Within DSH, TiFe₂Si (Fm3̄m) is found to have a theoretical VBM–CBM gap of 1.98 eV. Experimentally, TiFe2Si (full Heusler L2_1, Fm-3m) has a band gap of 0.4 eV (film, 300 K, optical absorption). O1-nickel dioxide was studied in HSE06+D3, where its theoretical VBM–CBM gap equals 2.66 eV. Within r2SCAN+D4+SOC, Cd₄Hg₄S₇Se (P3m1) is found to have a theoretical VBM–CBM gap of 0.40 eV. Within r2SCAN meta-GGA, BaSrCa2Si2 (Pmn21) is found to have a theoretical VBM–CBM gap of 0.55 eV. P₂Te₅ (Fdd2) was studied in BLYP, where its theoretical VBM–CBM gap equals 0.38 eV. VSi5C6 (P3m1) was studied in HSE03, where its theoretical VBM–CBM gap equals 0.00 eV. Within HSE06 hybrid DFT, HfCuAl2 (C2/m) is found to have a theoretical VBM–CBM gap of 0.00 eV. Within HSE06 hybrid DFT, RhPdZnAl (P4mm) (on the lattice of RhPdZnGa) is found to have a theoretical VBM–CBM gap of 0.00 eV. AlB₂N₃ (Cm) (pressure: 12 GPa) was studied in r2SCAN+rVV10, where its theoretical VBM–CBM gap equals 3.18 eV. Within HSE12s, MgCd2ZnSO3 (Pm) (+0.8% uniaxial strain along [010]) is found to have a theoretical VBM–CBM gap of 1.95 eV. Within LDA (VWN), Ca₃MgCdAl (I4/mmm) is found to have a theoretical VBM–CBM gap of 0.00 eV. Within HSE06 hybrid DFT, stishovite (silica) is found to have a theoretical VBM–CBM gap of 7.65 eV. As measured, SiO2 (P42/mnm) has an optical gap of 8.75 eV (single crystal, 290 K, optical absorption threshold). strontium pyrovanadate (C2/m) was studied in revM06, where its theoretical VBM–CBM gap equals 7.05 eV. In experiments on Sr2V2O7 (P-1), the band gap is 2.97 eV (powder, UV-visible absorption edge). Within HSE12s, YPd6Ga (P4/mmm) is found to have a theoretical VBM–CBM gap of 0.00 eV. Zr6In2N (Fm-3m) was studied in r2SCAN-L, where its theoretical VBM–CBM gap equals 0.00 eV. TlIn₃H₄Se₄ (P1) was studied in vdW-DF-cx, where its theoretical VBM–CBM gap equals 1.06 eV. Within HSE06 hybrid DFT, NbW₄Mo (P3m1) is found to have a theoretical VBM–CBM gap of 0.00 eV. Within r2SCAN meta-GGA, Y₂ScInN₄ (Pmm2) (-3.6% strain applied along the [001] axis) is found to have a theoretical VBM–CBM gap of 1.07 eV. KLaO₂ (P6₃/mmc) was studied in WC, where its theoretical VBM–CBM gap equals 3.79 eV. Sc2Te2Se (Cc) (+4.5% shear strain between [010] and [001]) was studied in DSH, where its theoretical VBM–CBM gap equals 1.34 eV. Within HSEsol, PbB₂ZrSO₅ (P1) is found to have a theoretical VBM–CBM gap of 4.24 eV. Within r2SCAN0, GaAlAs2 (P3m1) (+1.5% biaxial strain in the (0001) plane) is found to have a theoretical VBM–CBM gap of 2.24 eV. Within HSE06 hybrid DFT, rock-salt ScS (Fm-3m) (+3.6% uniaxial strain along [110]) is found to have a theoretical VBM–CBM gap of 0.00 eV. In the lab, unstrained ScS (Fm-3m) shows a band gap of 0 eV (metallic, no gap). In₄GaAlAs₆ (P3m1) was studied in BLYP, where its theoretical VBM–CBM gap equals 0.00 eV. Within HSE06 hybrid DFT, YSc₂In₂N₅ (R3̄m) (biaxial ε∥ = -0.75%, (0001) plane) is found to have a theoretical VBM–CBM gap of 2.36 eV. Sc4TiVNi6 (C2/m) was studied in HISS, where its theoretical VBM–CBM gap equals 0.00 eV. Within HSE06 hybrid DFT, CuSn₃O₄ (Amm2) (at the lattice parameters of CdSn₃O₄) is found to have a theoretical VBM–CBM gap of 0.00 eV. ordered Ge₀.₁₂₅Si₀.₈₇₅ (Pmm2) was studied in HSE06 hybrid DFT, where its theoretical VBM–CBM gap equals 1.11 eV. Within DD-r2SCANH, Ga2Si2S3O3 (P1) is found to have a theoretical VBM–CBM gap of 3.55 eV. potassium hexafluororuthenate(V) (R3̄) was studied in HISS, where its theoretical VBM–CBM gap equals 5.09 eV. MgCdHg₂Se₄ (I4̄2m) (+0.8% strain applied along the [100] axis) was studied in PBE0, where its theoretical VBM–CBM gap equals 1.69 eV. Within HSE06 hybrid DFT, BaMgZn₂Ga₂ (P3̄m1) is found to have a theoretical VBM–CBM gap of 0.00 eV.